Simulation summary

Compound; Symmetry; System; Method; Remark; Result; experiment
Ni10Ge2BTe3; Amm2; (001) surface; r²SCAN; -; surface energy 0.1 J/m²; -
Gd4Bi2O9; No. 164; (0001) surface plane; r²SCAN; -; surface energy 0.3 J/m²; -
Ba3(CN2)2; No. 164; -; r²SCAN+rVV10; -; volume 25 Å³ per atom; -
TaNbO5; No. 26; -; r²SCAN+rVV10; -; formation energy -3.0 eV per atom; -
TiO; Pm-3m; -; r²SCAN; -; formation energy -2.7 eV per atom; TiO (cubic, Fm-3m): formation enthalpy = -519.7 kJ/mol, or -2.693 eV/atom (298 K)
LaHf2Ir2; No. 139; (103) surface plane; r²SCAN; -; surface energy 1.6 J/m²; -
SrLaAlVO6; No. 82; -; HSE; -; "largest atomic moment 0.76 μB; magnetisation 0.00 T; lead of parallel spins over the best other order -5 meV per magnetic atom"; -
Y2GeO5; No. 15; -; r²SCAN; -; volume 14 Å³ per atom; volume = 14.09 Å³/atom (300 K, diffraction)
Ti2MnFe; No. 225; (211) surface plane; r²SCAN; -; work function 3.7 eV; -
Bi2TiO5; No. 1; (150) surface plane; r²SCAN; -; surface energy 0.8 J/m²; -
BaHf6N9; No. 148; -; r²SCAN; -; "energy above competing phases 81 meV/atom; states at Fermi level 0.36 per eV per atom"; -
YPd4Cu6Au2; No. 71; (100) surface plane; r²SCAN; -; surface energy 1.5 J/m²; -
SrY2Co2Si3O12; No. 142; -; r²SCAN+U; the magnetic order is undecided; net magnetic moment 0.0 μB per atom; -
NiCu2Zn; P4/mmm; -; r²SCAN; -; "density 9.07 g/cm³; energy above competing phases 5 meV/atom; cohesive energy 3.59 eV/atom; states at Fermi level 0.25 per eV per atom"; -
Na2Ba2Te3; No. 199; -; r²SCAN+rVV10; -; net magnetic moment 0.0 μB per atom; -
Cu14Ni2Te15; Pm; -; r²SCAN; -; bulk modulus 13 GPa; -
Pt2Nb11N10; No. 160; -; r²SCAN; -; net magnetic moment 0.0 μB per atom; -
Sc2WSi2; No. 127; -; r²SCAN; -; formation energy -0.6 eV per atom; -
ScZr3C2NHF; R3m; -; r²SCAN; -; bulk modulus 160 GPa; -
Ni3GeV4O16; C2/m; -; r²SCAN+U; -; volume 11 Å³ per atom; -
ordered Hf2In1.5Al0.5C; No. 187; -; r²SCAN+rVV10; -; formation energy -0.6 eV per atom; -
K2MgGeS4; Fddd; -; r²SCAN+rVV10; -; bulk modulus 20 GPa; -
ordered Hg0.4Cd0.6Se0.2S0.8; No. 119; (001) surface plane; r²SCAN+rVV10; may be polar; surface energy 1.4 J/m²; -
Fe7Pt; No. 229; -; r²SCAN; -; "largest atomic moment 2.95 μB; magnetisation 2.34 T; size of the spin polarisation at Fermi level 23 %; lead of parallel spins over the best other order 187 meV per magnetic atom"; -
Sr2Ca2GeTe2; No. 43; -; r²SCAN+rVV10; -; net magnetic moment 0.0 μB per atom; -
Pb3NdAlTi3O12; R3c; Sc on Ti's site; a hydrogen-like model (on r²SCAN's band mass); "a hydrogen-like estimate; 4f levels left out"; "dopant acceptor level above the valence-band top 0.00 eV; defect's deepest level, from the nearer band edge 0.00 eV"; -
Cu2V4O11; No. 12; (110) surface plane; r²SCAN+U+rVV10; perhaps lowered by a distortion; surface energy 0.6 J/m²; -
ordered Mg0.5Zn0.5O; No. 33; -; G0W0 from r²SCAN; -; calculated band gap by G0W0 4.78 eV; Mg0.5Zn0.5O (alloy): band gap = 4.5 eV (film, metastable solid solution)
AlMo3Si2ON8H3; No. 156; -; HSE; -; calculated band gap 1.1 eV; -
DyNbO4; No. 88; -; r²SCAN; -; formation energy -3.5 eV per atom; -
LiReO4; No. 110; -; r²SCAN; -; volume 14 Å³ per atom; LiReO4 (P-1): volume = 14.47 Å³/atom (diffraction)
PtCu2Zn; No. 123; -; r²SCAN+rVV10; -; volume 13 Å³ per atom; -